DFT results

| Crystal | Symmetry | System | Functional | Remark | Result | observed |
|---|---|---|---|---|---|---|
| Nb2PdPtGe2 | Pmc21, #26 | - | HSEsol | - | calculated band gap 0.00 eV | - |
| Ti3Sb | Pm-3m | (111) surface, 7.1 Å film | DFT (r2SCAN) | - | mean distance to the nearest neighbour 2.842 Å; distance between the film's outermost nuclei 5.217 Å; shortest distance between two atoms 2.819 Å | - |
| Ge8SSe7 | Pm | I substituting for Se (site 3 of 5), 1 in 14 | DFT (LDA) | doubtful: it includes the strain energy of another functional's geometry | substitution energy 0.38 eV | - |
| Sr2ScZrO6 | P21/c | (010) surface, 5.8 Å film | MACE-MPA-0 (machine-learned potential) | - | surface energy 0.71 J/m² | - |
| ZrTaSeTe3 | P3m1, #156 | neutral tantalum-on-zirconium antisite, 24-atom host supercell | r2SCAN+D3(BJ) | - | density of states within about 0.4 eV of the Fermi level 0.469 states/eV per atom | - |
| rock-salt TiN | Fm-3m, #225 | palladium dopant on a titanium site, with 12.5% palladium | DFT (LDA) | - | density of states within about 0.4 eV of the Fermi level 0.576 states/eV per atom | - |
| HfNb2Si2 | - | (100)-oriented slab, with a thickness of about 10 Å, orientation given in the ordered crystal's own axes | DFT (LDA) | - | density of states within about 0.2 eV of the Fermi level 0.786 states/eV per atom | - |
| CuAlSeTe(010) surface | Cc, #9 | t_film = 8.2 Å | HISS | - | calculated smallest direct gap 2.837 eV | - |
| scheelite-type YAsO4 | I41/a, #88 | - | DFT (r2SCAN) | - | bulk modulus 161 GPa | bulk modulus 149 GPa (powder, 295 K, synchrotron XRD in a diamond-anvil cell) |
| LaPd9In2 | P4/mmm, #123 | neutral lanthanum-on-indium antisite, 24-atom host supercell | SG4 | - | density of states within about 0.4 eV of the Fermi level 0.556 states/eV per atom | - |
| TaNb4C5 | R-3m, #166 | neutral missing carbon atom (site 1 of 3), 40-atom host supercell | DFT-PBEsol | - | density of states within about 0.4 eV of the Fermi level 0.372 states/eV per atom | - |
| TiS | P-6m2, #187 | tungsten dopant on a titanium site, 1 in every 18 substituted | SOGGA | - | density of states within about 0.4 eV of the Fermi level 0.384 states/eV per atom | - |